According to r²SCAN, the (112̄0) facet of InSbTe₂ (space group #160) (t_film = 6.4 Å) has an ionization potential of 4.62 eV.
According to DFT-LDA, the (101̄1) facet of PdTl₂F₆ (space group #164) (t_film = 10.4 Å) has an ionization potential of 7.56 eV.
According to GGA-PBEsol, the (100) facet of BaAgSF (space group #129) (t_film = 12.6 Å) has an ionization potential of 4.02 eV.
According to HSEsol, the (11-20) surface of CsAgSnCl6 (space group P312) (6.8 Å film) has an ionization potential of 7.44 eV.
At the HISS level, a (001) film of AuBiTe (around 10 Å in thickness, indices relative to the ordered structure's axes, outermost Bi exchanged for In) shows an ionization potential of 4.78 eV.
At the GAM level, the (100) facet of SnSi₄C₂Ge₃ (space group #44) (t_film = 7.0 Å) shows an ionization potential of 4.56 eV.
In the lab, ZrSe2 (P-3m1) shows an ionisation energy of 6.12 eV (single crystal, (001) face, photoemission). At the HSE06+D3 level, a sheet of ZrSe2 (space group P63mc) (1 layer) shows an ionization potential of 6.18 eV.
At the GGA-PBEsol level, the (100) facet of caesium iodate (space group #31) (t_film = 13.1 Å) shows an ionization potential of 6.15 eV.
According to WC, the (101) surface of NaTlO2 (space group I41/amd) (8.5 Å film) has an ionization potential of 4.60 eV.
At the HSEsol level, the (101̄0) facet of MgZn₂F₆ (space group #162) (t_film = 8.8 Å) shows an ionization potential of 9.37 eV.
According to GGA-PBEsol, chlorine incorporated on the bromine sublattice in a sheet of ZrS₂Br₂ (6.25% Cl doping) (remark: doubtful: the result may have an error that comes from the set-up or the analysis) has an ionization potential of 6.14 eV.
According to HSE, the (001) facet of ZnVO₃ (space group #62) (t_film = 10.1 Å) has an ionization potential of 6.21 eV.
At the HSE12s level, a neutral vacancy on the fluorine sublattice in a sheet of YFBr₂ (36-atom supercell) shows an ionization potential of 4.65 eV.
At the HSE level, the (010) facet of CdHgZn₂Te₄ (space group #8) (t_film = 6.6 Å) shows an ionization potential of 5.81 eV.
According to r2SCAN+D3(BJ), a sheet of InSbSSe₂ (remark: doubtful) has an ionization potential of 5.51 eV.
According to r²SCAN, the (11-20) surface of GaBAs2 (space group P3m1) (7.3 Å film) has an ionization potential of 5.17 eV.
At the GGA-PBEsol level, the (001) facet of MgRuO₄ (space group #14) (t_film = 5.0 Å) shows an ionization potential of 5.48 eV.
At the HISS level, the (110) facet of Fe₂HfF₈ (space group #121) (t_film = 3.5 Å) (remark: doubtful: the run may have ended in a false, metastable or unconverged electronic or spin state) shows an ionization potential of 8.67 eV.
At the GGA-PBEsol level, the (001) surface of BaSe3 (space group Cmcm) (8.8 Å film) shows an ionization potential of 4.34 eV.
According to SCAN+rVV10, the (100) facet of CdHgS₂ (space group #115) (t_film = 18.6 Å) has an ionization potential of 5.92 eV.
According to HSE, a neutral vacancy on the zirconium sublattice in a sheet of ZrBrCl (36-atom supercell) (remark: doubtful: the run may have ended in a false, metastable or unconverged electronic or spin state) has an ionization potential of 4.62 eV.
At the MS1 level, the (100) facet of TaVO₅ (space group #85) (t_film = 13.6 Å) shows an ionization potential of 7.57 eV.
At the optB88-vdW level, the (010) facet of CaScCuSe₃ (space group #11) (t_film = 7.7 Å) shows an ionization potential of 5.09 eV.
According to HSE, the (11-20) surface of CsInBiH (space group P3m1) (4.8 Å film) has an ionization potential of 3.98 eV.
According to SCAN, the (010) facet of Mg₂MnGaN₄ (space group #31) (t_film = 11.4 Å) has an ionization potential of 3.64 eV.
At the PBEsol+D3(BJ) level, the (100) facet of Al₅AsSb₄ (space group #44) (t_film = 8.6 Å) shows an ionization potential of 4.86 eV.
According to r2SCAN+SOC, a sheet of TaMoSe₄ (space group #8) (2-layer) has an ionization potential of 5.37 eV.
At the rev-vdW-DF2 level, the (100) surface of K3F2Br (space group Immm) (12.8 Å film) shows an ionization potential of 5.13 eV.
According to r²SCAN, the (001) surface of alpha-Cu3V2O8 (space group P-1) (12.1 Å film) has an ionization potential of 6.63 eV.
According to HSE, the (110) surface of Cs2NaTiF6 (space group Fm-3m) (12.3 Å film) has an ionization potential of 4.19 eV.
According to DFT-LDA, the (112̄0) facet of Cd₂Hg₃S₂Te₃ (space group #160) (t_film = 8.8 Å) has an ionization potential of 5.47 eV.
At the HISS level, the (100) facet of Rb₂PdH₄ (space group #136) (t_film = 5.8 Å) shows an ionization potential of 5.57 eV.